Simulation summary

## Rb3CrH6 (Fm-3m), (110) surface, 9.3 Å film
DFT-r2SCAN results
magnetic moment per atom: 0.30 μ_B/atom

## ScCo4Zn (F-43m)
HISS results
electronic DOS in a window of about ±0.4 eV centered on the Fermi energy: 0.277 states/eV per atom
spin polarization P close to the Fermi level: 41.50 %
maximum atom-resolved spin moment: 2.072 μB

## Fe2Zr2CSi2 (C2/m)
PBEsol+DMFT results
maximum dynamically screened moment of a d shell in the paramagnetic state: 0.156 μB
largest equal-time local magnetic moment of any d shell: 1.672 μB
quasiparticle mass enhancement 1/Z: 1.188

## orthorhombic AgCNS, Ti replacing Ag, 1 of 8 replaced
DFT-r2SCAN results
remark: doubtful: it includes the strain energy of another functional's geometry
ΔE_sub: -0.51 eV

## SrNiSi2 (R3m), neutral H interstitial, 32-atom cell, from the pure elements
DFT-HSE06 results
remark: doubtful: it includes the strain energy of another functional's geometry
defect formation energy: -0.30 eV

## Li3BrI2 (Imm2), (100) surface, film thickness 10.9 Å
DFT-HSE06 results
mean NN distance: 2.565 Å
slab thickness between the outermost nuclei: 9.128 Å
shortest interatomic distance d_min: 2.424 Å

## Ge2CSn3Si2 (Cm)
PBEsol+D3(BJ) results
calculated bandgap energy: 0.00 eV

## mcbirneyite (Cu3V2O8), Al replacing Cu (4-fold site), 1 of 6 replaced
HSE12s results
calculated largest E_g near the Fermi energy: 2.721 eV
calculated HOMO-LUMO gap: 0.000 eV
total spin moment per cell: 4 μB
maximum atom-resolved spin moment: 0.824 μB
expt.: undoped Cu3V2O8 (P-1): band gap = 2.18 eV (powder, diffuse reflectance)

## SnPb4HgSe6 (C2)
PET-MAD-S 1.6 (machine-learned potential) results
highest phonon frequency at q = 0 for the cell used in the calculation: 145.5 cm^-1

## B2 PdCu (Pm-3m), Si replacing Pd, 1 of 16 replaced
optPBE-vdW results
electronic DOS in a window of about ±0.4 eV centered on the Fermi energy: 0.567 states/eV per atom

## Zr5Ge3 (Fmmm), Ga replacing Ge (9-fold site), 1 of 12 replaced
DFT-r2SCAN results
electronic DOS in a window of about ±0.4 eV centered on the Fermi energy: 0.872 states/eV per atom

## BaSr2CaS4 (Cmmm)
DFT-r2SCAN results
aggregate shear-wave velocity V_S: 3.041 km/s
θ_D from elastic constants: 331.3 K

## WRh3 (I4/mmm), (100) surface, 9.5 Å film
DFT-r2SCAN results
surface formation energy: 2.94 J/m²

## Sc4GeSe3 (I4/mmm), neutral Sc self-interstitial, pure-element reservoirs, 32-atom supercell
r²SCAN+D3(BJ) results
defect formation energy: 4.69 eV

## PbSnO3 (R-3)
DFT-HSE06 results
remark: doubtful: it relaxed to a cell whose proportions differ from the given one's by over 8%
E_form: -1.45 eV/atom

## YZrGe (P4/nmm), (100) surface, film thickness 16.5 Å
DFT-r2SCAN results
mean NN distance: 2.919 Å
slab thickness between the outermost nuclei: 14.70 Å
shortest interatomic distance d_min: 2.792 Å

## Pt4SeS5Te2 (P1)
BEEF-vdW results
remark: doubtful: it includes the strain energy of another functional's geometry
E_form: -0.30 eV/atom

## Mg8La, slab cut parallel to the (110) plane, parent-cubic {100} orientation, thickness of about 14 Å, with replacement of the outermost magnesium by cadmium
DFT-PBEsol results
vacuum work function: 3.83 eV

## NiAu (P4/nmm), (001) surface, 20.8 Å film
optPBE-vdW results
vacuum work function: 5.17 eV

## NbTi2SiC4 (P3m1), (11-20) surface, film thickness 8.1 Å
optB88-vdW results
vacuum work function: 3.76 eV

## HfTi4C2N3 (R3m), Zr replacing Ti (site 3 of 4), 1 of 16 replaced
DFT-r2SCAN results
unit-cell edge length a: 3.085 Å
c: 37.68 Å
average distance from the dopant site to its 6 nearest neighbors: 2.227 Å
change in average atomic volume: 1.481 %

## Be2In4SiGeN8 (Amm2)
DD-RSH-CAM results
calculated bandgap energy: 2.45 eV

## CrRu2 (Pnma), (100) surface, film thickness 5.1 Å
r²SCAN+rVV10 results
electronic DOS in a window of about ±0.2 eV centered on the Fermi energy: 1.101 states/eV per atom

## MnPSe4 (C2/m), 2D sheet, 2-layer slab
DFT (LDA) results
magnetic moment per atom: 0.37 μ_B/atom

## YNbO4 (I41/amd)
LAK results
calculated bandgap energy: 4.75 eV
expt.: YNbO4 (C2/c): optical gap = 4.4 eV (luminescence excitation spectrum)

## K3TiNb2O9 (P-3m1), neutral K vacancy (site 1 of 2), 30-atom cell
DFT-r2SCAN results
electronic DOS in a window of about ±0.4 eV centered on the Fermi energy: 0.454 states/eV per atom

## Ba2CuO2F2 (I4/mmm), neutral antisite Ba on the Cu sublattice, 35-atom simulation cell
HSE03 results
electronic DOS in a window of about ±0.4 eV centered on the Fermi energy: 0.067 states/eV per atom

## In2AlAsSb2 (I-4m2)
PET-MAD-S 1.6 (machine-learned potential) results
average volume per atom: 30.9 Å3/atom

## In4GaAs2Sb3 (I-4m2), (100) surface, film thickness 6.7 Å
r²SCAN+D3(BJ) results
ionization potential (IP): 4.68 eV

## Cu4MnSe4 (I-42m), (001) surface, 5.6 Å film
DFT-PBEsol results
electronic DOS in a window of about ±0.2 eV centered on the Fermi energy: 0.558 states/eV per atom
spin polarization P close to the Fermi level: 95.48 %
maximum atom-resolved spin moment: 3.129 μB

## NbCuAl (I4mm), neutral H interstitial, pure-element reservoirs, 27-atom supercell
DFT-r2SCAN results
defect formation energy: 0.03 eV

## SrHfO3 (Cmcm), Lu replacing Sr (8-fold site), 1 of 8 replaced
SOGGA results
calculated largest E_g near the Fermi energy: 4.033 eV
calculated HOMO-LUMO gap: 0.000 eV
expt.: undoped SrHfO3 (cubic perovskite, Pm-3m): band gap = 6.1 eV